Computed values

## Li2Mg3Sb4O14 (space group Cm)
a learned potential, which relaxed it where DFT didn't results
volume, as a learned potential alone relaxes it: 10.54 Å³ per atom
formation energy, as a learned potential alone relaxes it: -2.128 eV per atom
energy above rivals, as a learned potential alone relaxes it: 80 meV per atom

## Fe₂O₃·5H₂O (space group C2)
r2SCAN+rVV10 results
net magnetic moment: 0.00 μB/atom

## ScHf₂TiN₅ (space group Cm)
GGA-PBEsol results
formation energy: -1.74 eV/atom

## Na₆ZnS₄ (space group P6₃mc)
r²SCAN results
calculated least direct gap: 2.75 eV
experimental value: band gap = 3.47 eV (diffuse reflectance)

## LiFeO₃ (space group Fddd)
r2SCAN+U results
density: 3.85 g/cm³
energy above competing phases: 156 meV/atom

## Rb₂WO₄ (space group C2/m)
HSE results
volume: 21.1 Å³/atom
experimental value: volume = 20.38 Å³/atom (diffraction)

## BaMn4O5 (space group Immm)
r2SCAN+U results
density: 5.65 g/cm³
energy above competing phases: 41 meV/atom

## LiCrMo₂O₈ (space group P2)
r2SCAN+U results
density: 4.97 g/cm³

## LiMn₂S₄ (space group Fd3̄m)
r²SCAN results
volume: 17.8 Å³/atom

## TlBiF₆ (space group R3̄)
r²SCAN results
net magnetic moment: 0.00 μB/atom

## Be₅SiB₃ (space group Imm2)
GGA-PBE results
volume: 8.4 Å³/atom

## Na₂AgBiO₄ (space group P2/c)
r²SCAN results
density: 6.57 g/cm³
energy above competing phases: -8 meV/atom
cohesive energy: 3.54 eV/atom

## AgSnSbTe₃ (space group Imm2)
r2SCAN+rVV10 results
volume: 29.0 Å³/atom

## TaNiBe2B2 (space group Cmmm)
r²SCAN results
shear modulus: 168 GPa
Young's modulus: 407 GPa

## 2H-WSeS (space group P63mc)
HSE results
calculated band gap: 1.56 eV
experimental value: WSeS (P3m1): optical gap = 1.9 eV (film, 1 layer, 0 K, photoluminescence)

## SrLaNiO₄ (space group I4mm)
r²SCAN results
energy to give off O2: 3.43 eV per molecule
mass that the first step gives off as O2: 1.6 %

## beta-LiFeO₂, double counting: following, kelvin: 600
PBEsol+DMFT at 600 K, paramagnetic results
paramagnet's gap by DMFT: 3.5 eV
paramagnet's largest lasting local moment along one axis by DMFT: 4.7 μB
largest instantaneous local moment along one axis by DMFT: 4.73 μB

## BiCdO₂I (space group I4mm)
r2SCAN+D4 results
density: 7.77 g/cm³

## Eu₂Bi₂S₅ (space group P3̄m1)
r2SCAN+rVV10 results
formation energy: -1.32 eV/atom

## MgZn(CN2)2 (space group R-3m)
HSE results
calculated least direct gap: 4.37 eV

## MnV₃O₅ (space group P1̄)
r2SCAN+U results
largest atomic moment: 3.95 μB
magnetisation: 0.24 T
lead of parallel spins over the best other order: -104.1 meV per magnetic atom

## Sc(BF₄)F₂ (space group I4̄)
r²SCAN results
volume: 11.5 Å³/atom

## Ta₆GeTe₂ (space group I4/mmm)
GGA-PBE results
formation energy: -0.20 eV/atom

## BaMg(SO4)2 (space group C2/m)
GGA-PBE results
volume: 14.7 Å³/atom